Simulation summary

We ran PET-OMat-S (machine-learned potential) on orthorhombic In4PAs2Sb (Pmm2) (+2.4% (001) biaxial strain) and found that its volume is 31 Å³/atom.

When orthorhombic intermetallic Mn2Fe2PdNi3 (Pmmm) (+0.75% strain applied along the [010] axis) is calculated with GGA-PBE, the lattice constant a is 3.534 Å, the lattice constant b is 3.804 Å, the lattice constant c is 7.441 Å, the density is 8.369 g/cm³, the mean distance to the nearest neighbour is 2.534 Å and the shortest distance from Ni to its first shell of neighbours is 2.500 Å.

When monoclinic SnSi5C2Ge4 (Pm) is calculated with PET-OMAD-S (machine-learned potential), the volume is 18 Å³/atom.

We ran GGA-PBE on Rh (Fm-3m) and found that its elastic constant C44 is 186.2 GPa. When it is measured, the C44 is 184 GPa (single crystal).

When orthorhombic CoMnF2Cl2 (Cmmm) is calculated with GGA-PBE, the largest spin moment on one atom is 4.282 μB.

We ran PET-OMAD-S (machine-learned potential) on cubic GeHf5N8 (F-43m) and found that its volume is 12 Å³/atom.

When monoclinic sodium antimonide (NaSb) (P2_1/c) is calculated with GGA-PBEsol, the mean electron mass is 0.25 m_e.

We ran PBE0@PBE on defect chalcopyrite HgGa2Se4 (I-4) (+1% biaxial strain in the (001) plane) and found that its computed band gap is 2.4 eV. When unstrained HgGa2Se4 (I-4) is measured, the band gap is 1.95 eV (single crystal, photoelectric measurements).

We ran MACE-MPA-0 (machine-learned potential) on Ta5NbC6 (Cmmm) and found that its bulk modulus is 377 GPa.

We ran PBE+D3(BJ) on tetragonal barium tin fluoride (BaSnF4) (P4/nmm) (-0.8% (001) biaxial strain) and found that its mean electron mass is 0.64 m_e.

We ran HSE06@PBE on tetragonal ZrHf3Ba4O10S2 (P4mm) (ε_biax = +2% in the (001) plane, all other strains zero) and found that its computed band gap is 3.6 eV.

We ran DFT-LDA on rhombohedral B5AlN6 (R3) and found that its volume is 6 Å³/atom.

We ran TPSS on orthorhombic nickel telluride (NiTe) (Cmcm) and found that its computed band gap is 0.0 eV.

When tetragonal ordered Sc0.5Al0.5N (P4/mmm) is calculated with HSE06 hybrid DFT, the computed band gap is 1.8 eV.

We ran DFT-LDA on TiO2-II (Pbcn) (+2% (100) biaxial strain) and found that its lattice constant a is 4.405 Å, its lattice constant b is 5.555 Å, its lattice constant c is 4.951 Å, its density is 4.379 g/cm³, its mean distance to the nearest neighbour is 1.871 Å and its shortest distance from O to its first shell of neighbours is 1.871 Å. As measured, TiO2 (Pbcn) has a = 4.531, b = 5.501, c = 4.906 Å (powder, on the paper's own axes). As measured, unstrained TiO2 (columbite TiO2-II, Pbcn) has a density of 4.33 g/cm³.

When trigonal zinc nickel telluride (ZnNiTe2) (P-3m1) is calculated with SevenNet-0 (machine-learned potential), the energy of formation is -0.2 eV/atom.

We ran DFT-LDA on rhombohedral ordered GaTe0.5Se0.5 (R3m) and found that its volume is 26 Å³/atom.

We ran GGA-PBE on Hf2ZrTi2N5 (Cm) (+1.2% biaxial strain in the (010) plane) and found that its lattice constant a is 10.06 Å, its lattice constant b is 4.431 Å, its lattice constant c is 7.123 Å, its density is 9.065 g/cm³, its mean distance to the nearest neighbour is 2.209 Å and its shortest distance from N to its first shell of neighbours is 2.186 Å.

When cubic Pd (Fm-3m) is calculated with GGA-PBE, the volume is 15 Å³/atom. As measured, Pd (Fm-3m) has a volume of 14.71 Å³/atom (diffraction).

We ran GGA-PBE on monoclinic hafnium zirconium nitride (HfZr2N3) (P2/m) and found that its bulk modulus is 253 GPa.

We ran HSE06 hybrid DFT on rhombohedral Al5Ga2As5Sb2 (R3m) and found that its computed smallest direct gap is 1.162 eV.

When D022 Al3Nb (+2.4% strain applied along the [001] axis) is calculated with GGA-PBEsol, the mean transverse strain is -0.298 %.

We ran HSE06@PBE on GeSiO4 (P2) and found that its computed smallest direct gap is 6.345 eV.

When Mo6CoAg (Pm-3) (+0.8% biaxial strain in the (001) plane) is calculated with EAM (force field), the energy relative to the unstrained cell is 2.914 meV/atom and the mean in-plane stress, positive in tension is 3.623 GPa.